{"compound": "trigonal Se", "lab value": "smallest direct gap 1.95 eV (at an unstated temperature)", "method": "r2SCAN+D3(BJ)", "theoretical minimum vertical band gap [eV]": 1.244}
{"compound": "rhombohedral ordered Ga0.5Al0.5As0.5Sb0.5", "space_group": "R3m", "system": "uniaxially strained by -1% along [0001]", "method": "PBEsol", "theoretical minimum vertical band gap [eV]": 0.418}
{"compound": "rock-salt CTi", "space_group": "Fm-3m", "system": "uniaxially strained by -1% along [001]", "method": "PBEsol", "DOS within ~0.2 eV of EF [states/eV per atom]": 0.149, "strain energy per atom [meV per atom]": 1.968, "stress along the uniaxial loading direction (positive for tension) [GPa]": -5.384}
{"compound": "chalcopyrite CuGaSe2", "space_group": "I-42d", "system": "+0.5% uniaxial strain along [001]", "lab value": "unstrained CuGaSe2 (chalcopyrite, I-42d): band gap 1.7 eV (direct)", "method": "HSE06", "theoretical E_gap [eV]": 1.36}
{"compound": "trigonal Cd3SSeTe", "space_group": "P3m1", "system": "(0001) biaxial strain, ε = +3%", "method": "PBEsol", "strain energy per atom [meV per atom]": 12.04, "average in-plane stress (tensile positive) [GPa]": 2.312}
{"compound": "Ag2H2OSe", "space_group": "Pm", "method": "PBEsol", "E_f [eV per atom]": -0.23}
{"compound": "InS", "system": "two-dimensional crystal", "method": "MACE-MPA-0 (machine-learned potential)", "average in-plane Young's modulus Y2D [N/m]": 18.97}
{"compound": "shandite Ni3Pb2S2", "method": "r²SCAN", "E_f [eV per atom]": -0.39}
{"compound": "tetragonal O6Pb2SnTi", "space_group": "P4/mmm", "method": "PBE", "VRH shear modulus G [GPa]": 81.00, "Young's modulus (Voigt–Reuss–Hill average) [GPa]": 205.9, "elastic constant C11 [GPa]": 249.1, "elastic constant C12 [GPa]": 97.19, "elastic constant C13 [GPa]": 98.21}
{"compound": "tetragonal B2S2Te", "space_group": "I41md", "system": "uniaxially strained by -1.2% along [110]", "method": "PBE", "strain averaged over the two transverse directions [%]": 0.245}
{"compound": "WS2", "system": "sheet", "method": "r²SCAN", "min. optical phonon freq. at Γ (imag. as negative) [cm^-1]": 295.1}
{"compound": "monoclinic ordered Hf0.25Ti0.75Si", "space_group": "Pm", "system": "(001) biaxial strain, ε = -1.5%", "method": "r²SCAN", "DOS within ~0.2 eV of EF [states/eV per atom]": 0.275, "strain energy per atom [meV per atom]": 7.018, "average in-plane stress (tensile positive) [GPa]": -4.664}
{"compound": "InY2AlN4", "space_group": "P3m1", "method": "PBEsol", "conduction-band effective mass [m0]": 0.17}
{"compound": "orthorhombic ordered Sn0.5Ge0.5", "space_group": "Imm2", "method": "vdW-DF-cx", "average volume per atom [Å3/atom]": 29.2}
{"compound": "trigonal ordered CdS0.5Se0.5", "space_group": "P3m1", "method": "GW (G0W0@PBE)", "theoretical E_gap [eV]": 1.52}
{"compound": "Hf4Sn2SiGeO16", "space_group": "P-4m2", "system": "-0.8% uniaxial strain along [110]", "method": "PBEsol", "strain energy per atom [meV per atom]": 0.248, "stress along the uniaxial loading direction (positive for tension) [GPa]": -0.764}
{"compound": "GaVC2", "space_group": "P3m1", "system": "+4.5% uniaxial strain along [0001]", "method": "PBEsol", "stress along the uniaxial loading direction (positive for tension) [GPa]": 1.987}
{"compound": "rhombohedral AuPd", "space_group": "R-3m", "system": "(0001) biaxial strain, ε = +2.25%", "method": "revPBE", "DOS within ~0.2 eV of EF [states/eV per atom]": 0.635, "Fermi velocity averaged over the Fermi surface [10⁵ m/s]": 4.880, "strain energy per atom [meV per atom]": 10.63, "average in-plane stress (tensile positive) [GPa]": 4.150}
{"compound": "HfZrGe2O8", "space_group": "I-4", "method": "MACE-MPA-0 (machine-learned potential)", "average volume per atom [Å3/atom]": 10.7}
{"compound": "orthorhombic CHfN2Ti2", "space_group": "Imm2", "method": "PBEsol", "lattice parameter along the a axis [Å]": 3.080, "cell parameter along the b axis [Å]": 4.336, "lattice parameter c [Å]": 9.247, "crystallographic density Dx [g cm⁻³]": 8.451, "average nearest-neighbor distance [Å]": 2.134}
{"compound": "rhombohedral ordered Al0.5In0.5GaO3", "space_group": "R3", "method": "PBEsol", "crystallographic density Dx [g cm⁻³]": 6.218, "average nearest-neighbor distance [Å]": 1.935, "lattice parameter along the a axis [Å]": 5.089, "lattice parameter c [Å]": 13.48, "average distance from the Al site to its 6 nearest neighbors [Å]": 1.943}
{"compound": "monoclinic ordered Si2.5Ge0.5C2", "space_group": "Cm", "method": "PBEsol", "lattice parameter along the a axis [Å]": 10.79, "cell parameter along the b axis [Å]": 3.159, "lattice parameter c [Å]": 8.025, "crystallographic density Dx [g cm⁻³]": 3.627, "average nearest-neighbor distance [Å]": 1.941, "lattice angle β of the conventional cell [°]": 119.1}
{"compound": "orthorhombic Mo3TaW4", "space_group": "Cmmm", "method": "WC", "theoretical E_gap [eV]": 0.00}
{"compound": "antifluorite Li2O", "lab value": "volume 8.19 Å³/atom (diffraction)", "method": "WC", "average volume per atom [Å3/atom]": 8.4}